Calculated properties

| crystal | symmetry | case | theory | atomic volume [Å3/atom] | experimental value |
|---|---|---|---|---|---|
| GeSi3 | P-4m2 | +0.75% biaxial strain in the (001) plane | PET-OMAD-S (machine-learned potential) | 20.8 | - |
| Mo2CrMn3 | R-3m | (0001) in-plane biaxial strain of -0.5% | r2SCAN+rVV10 | 12.2 | - |
| skippenite (Bi2Se2Te) | R-3m | at 6 GPa | r2SCAN+rVV10 | 27.6 | Bi2Se2Te (R-3m) at ambient pressure: volume = 29.43 Å³/atom (diffraction) |
| Rb2ZrClI3Br2 | Cm | - | r2SCAN | 39.2 | - |
| RbCdTlCl6 | P312 | - | r2SCAN | 32.4 | - |
| ordered Mg0.5Zn0.5O | P3m1 | periodic 3/3 multilayer | PBEsol+D3(BJ) | 11.7 | - |
| LaHBr2 | R3m | - | optB88-vdW | 25.6 | - |
| NbW2AlN4 | P3m1 | - | LDA | 11.5 | - |